Calculated properties

[HSE06] (100) CN₂Sc₆ surface (C2/m), 6.9 Å film: calculated band gap = 0.00 eV
[HSE06] (112̄0) AsLaSbY surface (R3m), 4.3 Å film: calculated band gap = 1.40 eV
[HSE06] rutile MoO2 (P42/mnm), (110) surface, 9.8 Å film: calculated band gap = 0.00 eV
[r2SCAN] C₄Hf₃Zr (P4/mmm): calculated band gap = 0.00 eV
[PBEsol+DMFT] C₅Ca₄FeMnNi (Cm): calculated band gap = 0.00 eV
[GW (G₀W₀@r2SCAN)] AsISr₂, film, in (112̄0) orientation,, about 9 Å thick (on the ordered crystal's own axes), with Sb for the outermost As: calculated band gap = 2.45 eV
[HSE06] SrBaCaNSb (Pmmm): calculated band gap = 0.33 eV
[HSE06] (101̄0) Mn₂Rh₃Sb surface (P3̄m1), 3.8 Å film: calculated band gap = 0.00 eV
[HSE06] LiMgH3 (R-3), (11-20) surface, 9.9 Å film: calculated band gap = 4.31 eV
[HSE06] InGa3PSb3 (P1), (010) surface, 8.5 Å film: calculated band gap = 1.37 eV
[LDA] GaI₄Y (C2/m), two-dimensional structure, 2 layers: calculated band gap = 1.21 eV
[HSEsol] CrF₆InSn (P3), two-dimensional structure, 1 layer: calculated band gap = 4.19 eV
[HSE06] (110) Nb₃Ti₄ surface (I4/mmm), 11.5 Å film: calculated band gap = 0.00 eV
[r2SCAN+SOC] (101̄0) B₆MoZr₂ surface (P6/mmm), 9.3 Å film: calculated band gap = 0.00 eV
[PBEsol+SOC] (100) La₃Mn₂N₅ surface (Immm), 3.6 Å film (remark: not the ground state): calculated band gap = 0.00 eV
[PBEsol] In3GaP4 (I-42m), (100) surface, 5.8 Å film: calculated band gap = 0.96 eV [expt.: In0.75Ga0.25P (P63mc): band gap = 1.6 eV (nanostructure, 10 K, photoluminescence assigned to band-to-band emission)]
[SOGGA] Ga₂Rh₂Sr (I4/mmm): calculated band gap = 0.00 eV
[optB86b-vdW] AgCu₄Hf₄Pd₃ (I4mm): calculated band gap = 0.00 eV
[PBEsol] (0001) In₃Rh₂ surface (P3̄m1), 16.4 Å film: calculated band gap = 0.00 eV
[HSE06] WMoPt4 (P4/mmm), (110) surface, 7.8 Å film: calculated band gap = 0.00 eV
[PBEsol] (010) MgO₂Zn surface (Pmc2₁), 16.8 Å film: calculated band gap = 1.64 eV [expt.: Mg0.5Zn0.5O (alloy): band gap = 4.5 eV (film)]
[HSE06] (112̄0) Li₂N₂Ti surface (P3̄m1), 7.6 Å film: calculated band gap = 2.06 eV
[SOGGA] OS₅W₂ (I4/mmm): calculated band gap = 0.00 eV
[HSE06] (100) Fe₂NiPd surface (I4/mmm), 7.2 Å film: calculated band gap = 0.00 eV